Q: What does r²SCAN+rVV10 give for orthorhombic Ba9Cd4Sb8Te (space group Pbam, orthorhombic) (temperature: 300)?
A: The 4ph scattering rate Γ_4ph normalised by the total rate for heat-carrying modes at 300 K (BTE with r2SCAN force constants) is 21.0 % and the cutoff MFP giving half of the total lattice thermal conductivity at 300 K by the BTE with the r2SCAN meta-GGA is 6.5 nm.

Q: What does r2SCAN give for trigonal ScZrN2 (space group P-3m1, trigonal)?
A: The logarithmic moment ω_log of the Eliashberg spectral function at the r2SCAN level is 33.2 meV, the r2SCAN London penetration depth λL in the clean limit is 47 nm, the clean-limit coherence length (r2SCAN) is 97 nm, the superconducting gap variation over the Fermi surface (r2SCAN) is 85 % and the twice the first moment of the Eliashberg function α²F(ω) in r2SCAN is 1087 meV².

Task: estimate the r²SCAN+U result for monoclinic Nd2WO6 (space group C2/c, monoclinic).
Answer: bulk modulus K 119 GPa

Task: estimate the anisotropic Eliashberg theory in PBEsol result for orthorhombic LiC5 (space group Cmmm, orthorhombic).
Answer: anisotropic Eliashberg Tc 0.5 K

Q: What does r2SCAN give for cubic LiBiS2 (space group Fd-3m, cubic)?
A: The static dielectric constant is 132.8.

Task: estimate the r²SCAN, with independent particles result for orthorhombic PrIr2Si2 (space group Pnma, orthorhombic).
Answer: film extinction coefficient at 193 nm 1.99, 193 nm refractive index (RI) of the film 1.91 and thickness for OD 3 at 193 nm 53 nm

Q: What does r²SCAN+rVV10 give for Tl2ZnSiTe4 (space group I-42m)?
A: The shear modulus is 16 GPa and the elastic modulus (E) is 40 GPa.

Task: estimate the BSE on r²SCAN result for cubic SbNOF6 (space group I213, cubic).
Answer: X-ray linear dichroism (XLD) at the oxygen K edge 0.00 Mb and BSE core-exciton binding energy of the first O K-edge peak 8.4 eV

Q: What does r²SCAN+rVV10 give for CsSrAsSe4 (space group P21)?
A: The bulk modulus K is 17 GPa.

Task: estimate the r2SCAN result for the (110) surface plane of cubic TiFeIrAl (space group F-43m, cubic) (spin-restricted).
Answer: workfunction 4.60 eV

Task: estimate the r2SCAN result for orthorhombic Ba3SnTe4 (space group Pmm2, orthorhombic).
Answer: ΔEf -1.62 eV per atom

Task: estimate the r²SCAN+rVV10 result for cubic TaRu2Cd (space group Fm-3m, cubic).
Answer: mass density 13.19 g/cc, atomisation energy per atom 5.90 eV per atom and electronic DOS g(EF) 0.862 per eV per atom

Q: What does r2SCAN give for tetragonal Be2SiO4 (space group I-42d, tetragonal) (temperature: 300, grain: 20)?
A: The κL along the highest-κ direction at 300 K (r2SCAN, BTE) is 85.62 W m⁻¹ K⁻¹, the isotopically pure average lattice thermal conductivity at 300 K (r2SCAN, BTE) is 86.26 W m⁻¹ K⁻¹, the 4ph scattering rate Γ_4ph normalised by the total rate for heat-carrying modes at 300 K (BTE with r2SCAN force constants) is 2.0 %, the cutoff MFP giving half of the total lattice thermal conductivity at 300 K by the BTE with the r2SCAN meta-GGA is 124.7 nm, the lattice thermal conductivity κa at 300 K from r2SCAN BTE calculations is 85.62 W m⁻¹ K⁻¹ and the b-axis κl at T = 300 K obtained by solving the BTE with the r²SCAN functional is 85.62 W m⁻¹ K⁻¹.

Q: What does PBEsol give for the (11-22) surface plane of hexagonal Mo2SiAs (space group P-6m2, hexagonal)?
A: The surface formation energy is 2.40 J m⁻².

Q: What does r2SCAN give for hexagonal ordered Ta0.5Nb0.5N (space group P63/mmc, hexagonal)?
A: The V/N is 10.8 Å³/atom.

Task: estimate the PBEsol result for monoclinic ordered Sn0.75Ge0.25 (space group Cc, monoclinic).
Answer: V/N 31.6 Å³/atom

Q: What does r²SCAN+rVV10 give for monoclinic ordered CdSe1.5S0.5 (space group P21, monoclinic)?
A: The shear modulus is 23 GPa and the elastic modulus (E) is 62 GPa.

Q: What does r²SCAN+rVV10 give for monoclinic PdV2Se6 (space group C2/m, monoclinic)?
A: The mass density is 6.21 g/cc, the decomposition energy ΔEd (compound minus competing phases) is 51 meV/atom, the atomisation energy per atom is 4.02 eV per atom and the electronic DOS g(EF) is 0.25 per eV per atom.

Q: What does r²SCAN+rVV10 give for cubic W4SiTe8 (space group F-43m, cubic)?
A: The bulk modulus K is 78 GPa.

Q: What does Boltzmann equation in r²SCAN give for tetragonal Ag2AuSn5P6 (space group I-42m, tetragonal) (temperature: 300)?
A: The smallest eigenvalue of the κL tensor at 300 K (r2SCAN-BTE) is 0.50 W m⁻¹ K⁻¹, the r2SCAN Boltzmann-transport lattice thermal conductivity anisotropy (highest/lowest direction) at 300 K is 1.11, the mean relative spectral width of the phonon modes at 300 K from Boltzmann transport theory at the r²SCAN level is 5.82 % and the r2SCAN BTE coherent share of κ_lat at 300 K is 44.94 %.

Q: What does r²SCAN+rVV10 give for the (10-11) surface plane of trigonal ordered K0.5Li0.5ZnAs (space group P-3m1, trigonal)?
A: The surface formation energy is 0.51 J m⁻².

Q: What does r²SCAN+U give for HfTi2O3 (space group P-6)?
A: The V/N is 11.3 Å³/atom.

Q: What does r²SCAN+U give for alpha-Cr2O3?
A: The ΔEf is -2.38 eV per atom.
When Cr2O3 (R-3c) is measured, the formation enthalpy is -1141 kJ/mol, or -2.365 eV/atom (trigonal).

Task: estimate the r²SCAN+rVV10 result for monoclinic NbSeBr3 (space group P2/c, monoclinic).
Answer: V/N 28.3 Å³/atom
Measurements on it find a volume of 28.31 Å³/atom (293 K, diffraction).